At the DFT (PBEsol) level, TaCrBe intermetallic (space group #74) shows a volume of 12.3 Å³/atom.
According to DFT (PBEsol), Os₂Re₄Ti₁₃Sc₂B₁₈ (space group #65) has a volume of 10.5 Å³/atom.
According to DFT (r2SCAN), V₂Ta₅Ti₂Ge₃C₆ (space group #187) has a volume of 12.4 Å³/atom.
At the DFT (r2SCAN) level, Cd₁₂Ca₂Tl₇Te₉F₁₇ (space group #115) shows a volume of 24.0 Å³/atom.
At the DFT (r2SCAN) level, MnFeB2 (space group Pmc21) shows a volume of 8.3 Å³/atom.
According to r²SCAN+rVV10, aluminum monoxycarbide (Al₂CO) (space group #33) has a volume of 11.1 Å³/atom.
According to r²SCAN+rVV10, Cd₂Ba₃As₂F₄ (space group #139) has a volume of 22.0 Å³/atom.
According to DFT (r2SCAN), TaMoC2 (space group P4/mmm) has a volume of 10.8 Å³/atom.
According to DFT (r2SCAN), tantalum lead carbide (Ta₇Pb₂C₆) (space group #164) has a volume of 14.2 Å³/atom.
At the r²SCAN+rVV10 level, Cd₈Tl₅Te₅F₁₁ (space group #115) shows a volume of 22.6 Å³/atom.
According to DFT (r2SCAN), Ti₅C₂N (space group #166) has a volume of 12.3 Å³/atom.
According to DFT (r2SCAN), HfNF (space group #166) has a volume of 11.4 Å³/atom.
At the DFT (r2SCAN) level, gamma′-Ni3Al (space group Pm-3m) shows a volume of 11.0 Å³/atom.
According to DFT (r2SCAN), HoNi₄Al intermetallic (space group #65) has a volume of 13.7 Å³/atom.
According to DFT (r2SCAN), Ru₄ScDySi₂C₂ (space group #38) has a volume of 14.2 Å³/atom.
At the DFT (r2SCAN) level, PrHS (space group P63/mmc) shows a volume of 17.5 Å³/atom.
At the DFT (r2SCAN) level, Nb2PS (space group Imm2) shows a volume of 15.8 Å³/atom.
At the DFT (r2SCAN) level, scandium titanium copper oxide (Sc₂Ti₂Cu₂O) (space group #139) shows a volume of 15.4 Å³/atom.
At the DFT (r2SCAN) level, LaBN₂ (space group #2) shows a volume of 12.8 Å³/atom. As measured, it has a volume of 12.64 Å³/atom (diffraction).
At the DFT (r2SCAN) level, gallium aluminum nitride (GaAl₃N₄) (space group #215) shows a volume of 10.7 Å³/atom.
According to hybrid DFT (HSE06), delta-molybdenum mononitride (space group #186) has a volume of 9.8 Å³/atom. In experiments on it, the volume is 10.01 Å³/atom (diffraction).
At the DFT (PBEsol) level, Ni₄Be₂Zn intermetallic (space group #107) shows a volume of 9.7 Å³/atom.
According to DFT (r2SCAN), TaB (space group Cmcm) has a volume of 11.2 Å³/atom. Measurements on TaB (Cmcm) find a volume of 11.21 Å³/atom (diffraction).
At the DFT (r2SCAN) level, VW4B3 (space group I4/mcm) shows a volume of 11.4 Å³/atom.
According to DFT (r2SCAN), Nb₂Be intermetallic (space group #140) has a volume of 14.8 Å³/atom.
According to DFT (r2SCAN), zirconium rhenium aluminum silicide (Zr₆Re₆AlSi₅) (space group #189) has a volume of 16.2 Å³/atom.
According to DFT (r2SCAN), Nb₉AuIn intermetallic (space group #107) has a volume of 18.3 Å³/atom.
At the DFT (r2SCAN) level, hafnium zirconium oxide (Hf₂ZrO₃) (space group #189) shows a volume of 12.6 Å³/atom.
According to r²SCAN+rVV10, Y₂CTe (space group #194) has a volume of 22.2 Å³/atom.
At the r²SCAN+rVV10 level, mercury cadmium sulfide (HgCdS₂) (space group #33) shows a volume of 25.3 Å³/atom.
At the DFT (r2SCAN) level, 36H-SiC (space group P3m1) shows a volume of 10.3 Å³/atom. In the lab, it shows a volume of 10.33 Å³/atom (diffraction).
According to DFT (r2SCAN), C14 WBe2 (space group P63/mmc) has a volume of 10.4 Å³/atom.